Simulation summary

Crystal & Symmetry & System & Method & Remark & Calculated band gap [eV] & lab value \\
\hline
MoSSe & #51 & 2D form, 1 layer & HSE06+D3 & - & 2.1 & MoSSe (Janus 1H monolayer, P3m1): optical gap = 1.75 eV (monolayer, 77 K, photoluminescence) \\
titanium copper silicide (Ti₄CuSi₄) & #12 & (010) surface plane, 5.4 Å film & HSE06 & - & 0.0 & - \\
Ca-Mg-Cu compound Ca₂Mg₂Cu & #166 & (11-20) surface plane, 7.8 Å film & HISS & - & 0.0 & - \\
scandium tin oxide (Sc₃SnO) & #127 & (100) surface plane, 6.2 Å film & r2SCAN & - & 0.0 & - \\
Mn-Al compound Mn₂Al & #139 & (101) surface plane, 10.5 Å film & HSE06 & doubtful & 0.0 & - \\
Mg2HfPt3 & P-3m1 & (10-10) surface, 3.9 Å film & HSE06 & - & 0.0 & - \\
V-Cr-Mo-Al compound V₃CrMoAl & #139 & - & PBEsol & - & 0.0 & - \\
strontium zinc arsenide (SrZn₂As₂) & #139 & (101) surface plane, 11.5 Å film & HSE06 & - & 1.3 & - \\